First-principles data

When BaPt(CN)4 (space group P4/mmm) is calculated with r2SCAN+rVV10, the cell volume per atom is 21.0 Å^3/atom. We ran r2SCAN+rVV10 on Tl2SeO3 (space group P-3, trigonal) and found that its cell volume per atom is 20.0 Å^3/atom. When Ca3MgSi2 (space group Pmc2_1, orthorhombic) is calculated with r2SCAN+rVV10, the cell volume per atom is 24.9 Å^3/atom. When YMg2ZnN3 (space group P6_3/mmc, hexagonal) is calculated with r2SCAN, the cell volume per atom is 12.9 Å^3/atom. We ran r2SCAN on LiSrNi4P4 (space group P4/mmm, tetragonal) and found that its cell volume per atom is 14.8 Å^3/atom. When BiScO3 (space group C2/c, monoclinic) is calculated with HSE06, the cell volume per atom is 13.8 Å^3/atom. Experimentally, BiScO3 (C2) has a volume of 13.73 Å³/atom (diffraction). When SrMg2N2 (space group P6_3/mmc, hexagonal) is calculated with r2SCAN+rVV10, the cell volume per atom is 14.2 Å^3/atom. When Pb2TiO4 (space group Imm2, orthorhombic) is calculated with vdW-DF-cx, the cell volume per atom is 15.4 Å^3/atom. We ran r2SCAN+rVV10 on Cu2ZrCl6 (space group C2) and found that its cell volume per atom is 22.4 Å^3/atom. We ran r2SCAN+U on Li3CrO2F2 (space group R-3m, rhombohedral) and found that its cell volume per atom is 8.4 Å^3/atom. We ran HSE06+D3 on CsPbIBr2 (space group Imma) and found that its cell volume per atom is 41.8 Å^3/atom. When Na2MgCl4 (space group Pc, monoclinic) (no spin) is calculated with r2SCAN, the cell volume per atom is 28.4 Å^3/atom.